Computed values

When CuAuPt2 (10-10) (space group R-3m, rhombohedral) (t_film = 8.0 Å) is calculated with HSE06 hybrid DFT (remark: doubtful), the E_vac − EF is 5.29 eV.
When IrBa2O6 (110) (space group Fm-3m, cubic) (t_film = 11.4 Å) is calculated with HSE06 hybrid DFT, the E_vac − EF is 5.45 eV.
We ran GGA-PBEsol on Zn2Pt3O8 (space group C2/m, monoclinic) and found that its volume is 11.5 Å^3/atom.
When AlGaHgS3Se (space group P1, triclinic) is calculated with LAK (remark: doubtful), the harmonic average of the effective mass of holes over crystal directions is 0.525 m_e.
When Sn2SrRb2Se4 (010) (space group C2/m, monoclinic) (t_film = 6.3 Å) is calculated with HISS, the calculated band gap is 2.49 eV.
We ran HSE06 hybrid DFT on neutral O in an interstitial position (O_i) in GaAuTe2 (space group I-42d, tetragonal) (pure-element reservoirs, 32-atom supercell) (remark: doubtful: it includes the strain energy of another functional's geometry) and found that its defect formation energy is -0.73 eV.
When a substitutional Be impurity at the In site (Be_In) (3-fold site) in In3Se4 (space group R-3m, rhombohedral) (1 of 12 replaced) is calculated with HSE06+D3(BJ) (remark: doubtful), the energy of substitution is -0.06 eV.
When a substitutional Ag impurity at the Ru site (Ag_Ru) in Co3RuLa2 (space group P63/mmc, hexagonal) (1 of 6 replaced) is calculated with r2SCAN+SOC, the energy of substitution is 0.70 eV.
Measurements on LuH2O2Cl (P21/m) find a = 6.184, b = 3.513, c = 6.551 Å (single crystal, 140 K, single-crystal X-ray diffraction, on the paper's own axes). When LuH2O2Cl (space group P21/m, monoclinic) is calculated with HSE06 hybrid DFT, the cell parameter a is 6.239 Å, the unit cell dimension b is 3.516 Å and the c is 6.617 Å.
We ran HSE12s on a (101)-oriented film of Zn2RuTi3 (approximately 9 Å thick, {310} in cubic notation, with zirconium replacing the outermost titanium) and found that its DOS within ~0.2 eV of EF is 0.368 states/eV per atom and its near-EF spin polarization is -46.02 %.
When Sn2PbK2Se4 (space group C2/m, monoclinic) is calculated with HSE06 hybrid DFT, the volume is 31.6 Å^3/atom.
When Ti2Ta2C3 (space group C2/m) is calculated with r2SCAN+SOC, the E_form is -0.93 eV/atom.
When neutral H in an interstitial position (H_i) in Al4Ti2Sc (space group I4/mmm, tetragonal) (pure-element reservoirs, 28-atom supercell) is calculated with vdW-DF2 (remark: doubtful: it includes the strain energy of another functional's geometry), the defect formation energy is -0.22 eV.
When neutral antisite B on the Ga sublattice (B_Ga) in Al2GaBAs4 (space group Pmm2, orthorhombic) (64-atom host supercell) is calculated with r2SCAN meta-GGA, the mean outward relaxation of the nearest neighbours around the defect is -0.271 Å and the max. displacement of host atoms is 0.276 Å.
We ran LDA+U on a (100)-oriented film of SnPb2S3 (~8 Å thick ({110} of the parent cubic lattice)) and found that its E_vac − E_CBM is 3.71 eV.
We ran GGA-PBEsol on the neutral S vacancy (V_S) (4-fold site) in lacunar spinel GaNb4S8 (26-atom host supercell) and found that its max. displacement of host atoms is 0.621 Å.
We ran SevenNet-0 (machine-learned potential) on neutral antisite Pt on the S sublattice (Pt_S) (site 6 of 6) in PtNbHfS6 (space group P3m1, trigonal) (pure-element reservoirs, 36-atom supercell) (remark: doubtful: it includes the strain energy of another functional's geometry) and found that its defect formation energy is 1.68 eV.
When CuSrP (11-20) (space group P-6m2, hexagonal) (t_film = 10.1 Å) is calculated with HSE06 hybrid DFT, the calculated direct gap Eg,dir is 0.777 eV.
We ran PET-OMAD-S (machine-learned potential) on ZnAu4LaMg2 (space group R-3m, rhombohedral) and found that its polycrystalline shear modulus in the Voigt-Reuss-Hill approximation is 19.16 GPa, its Hill-averaged Young's modulus is 53.27 GPa, its C11 is 125.5 GPa, its C12 is 62.11 GPa, its C13 is 64.16 GPa and its C33 is 99.56 GPa.
When the (110) surface of V2RhPt3 (space group Pmm2) (6.6 Å film) is calculated with HSE06 hybrid DFT, the DOS within ~0.2 eV of EF is 0.588 states/eV per atom.
We ran BLYP on Al2AgAu2Mg (10-10) (space group P-3m1, trigonal) (t_film = 11.6 Å) (remark: doubtful: it includes the strain energy of another functional's geometry) and found that its surface energy is 0.59 J m-2.
When a nanosheet of Nb3TeCl7 (space group P-3m1, trigonal) (2 layers thick) is calculated with DFT-LDA (remark: doubtful: the result may have an error that comes from the set-up or the analysis), the CBM effective mass is 1.95 m_e.
We ran HSE06 hybrid DFT on Ti6NO (10-10) (space group P-31c, trigonal) (t_film = 8.9 Å) and found that its DOS within ~0.2 eV of EF is 0.421 states/eV per atom.
When Al8PNAs2Bi2Sb2 (space group Pm, monoclinic) is calculated with GGA-PBEsol, the E_form is -0.14 eV/atom.